Calculated properties

According to r2SCAN0, corundum (aluminium oxide) (remark: of the electrons alone, at long wavelengths) has a real part of the refractive index of 1.71 and a linear birefringence of 0.00555. When it is measured, the refractive index is 1.76 (sapphire, visible) and the size of the birefringence is 0.008 (corundum, ruby and sapphire varieties).
At the LDA level, wolframite-type MgMoO4 (space group P2/c) (remark: of the electrons alone, at long wavelengths) shows a real part of the refractive index of 2.22 and a linear birefringence of 0.279. Experimentally, MgMoO4 (C2/m) has a refractive index of 1.83 (powder, at 589 nm, middle principal value, grain immersion in white light).
According to PBE, francisite (BiCu3O2(SeO3)2Cl) (remark: of the electrons alone, at long wavelengths) has a real part of the refractive index of 2.56 and a linear birefringence of 0.560.
According to PBE+D3, cubic spinel cadmium dichromium tetraoxide (remark: of the electrons alone, at long wavelengths) has a real part of the refractive index of 2.48 and a linear birefringence of 0.000.